[PBEsol] Zr₄Mo₃Re₃Tc₂ (space group P6̄m2, no. 187): average volume per atom = 17.3 A^3/atom
[optB88-vdW] Tl₃GeTe₃ (space group R3̄, no. 148): average volume per atom = 36.6 A^3/atom
[r2SCAN+rVV10] GaAsHI (space group P3m1, no. 156): average volume per atom = 24.5 A^3/atom
[r²SCAN] BeGaNS (space group R3m, no. 160): average volume per atom = 12.6 A^3/atom
[r²SCAN] rutile lead dioxide: average volume per atom = 14.2 A^3/atom [experimental value: volume 13.88 Å³/atom (diffraction)]
[r²SCAN] TiTaCS2 (space group Pnma): average volume per atom = 16.2 A^3/atom
[r²SCAN] CuIn₈O₈ (space group Fm3̄m, no. 225): average volume per atom = 15.9 A^3/atom
[r²SCAN] Y2Sc4Si6O21 (space group C2/m): average volume per atom = 12.0 A^3/atom